DFT results

WC run on trigonal HfN₃TiZr (P3m1), neutral Zr-site vacancy, 24-atom supercell finished: density of states within about 0.4 eV of the Fermi level = 0.316 states/eV per atom
DFT-PBEsol run on rhombohedral HfN₄TiZr₂ (R3m) finished: density of states within about 0.4 eV of the Fermi level = 0.332 states/eV per atom
DFT-PBE run on rock-salt HfC (Fm-3m) finished: density of states within about 0.4 eV of the Fermi level = 0.140 states/eV per atom, shear modulus (Hill average) = 194.4 GPa, Young's modulus (Hill average) = 463.7 GPa, elastic constant C11 = 527.1 GPa, elastic constant C12 = 113.7 GPa, elastic constant C44 = 186.6 GPa [observed: shear modulus = 179 GPa (rock salt), Young's modulus = 460 GPa, C11 = 500 GPa (B1 NaCl, 298 K), C12 = 114 GPa (B1 NaCl, 298 K), C44 = 180 GPa]
DFT-PBEsol run on rhombohedral C₂HfZr (R-3m), B-for-C substitution, 1/14 substitution finished: density of states within about 0.4 eV of the Fermi level = 0.176 states/eV per atom
RPBE run on tetragonal FeNiS₂Tl (I-4m2) (remark: not the ground state) finished: density of states within about 0.4 eV of the Fermi level = 0.653 states/eV per atom, spin polarisation near the Fermi level = 26.66 %, largest spin moment on one atom = 1.698 μB
DFT (LDA) run on orthorhombic Mo₃N₂W (Pmm2), neutral interstitial C, 24-atom supercell finished: density of states within about 0.4 eV of the Fermi level = 0.533 states/eV per atom
DFT (r2SCAN) run on delta-HfN finished: density of states within about 0.4 eV of the Fermi level = 0.305 states/eV per atom
DFT-PBEsol run on orthorhombic NbSi₄Ti₃ (Pmmm), neutral Nb-site vacancy, 32-atom supercell finished: density of states within about 0.4 eV of the Fermi level = 0.646 states/eV per atom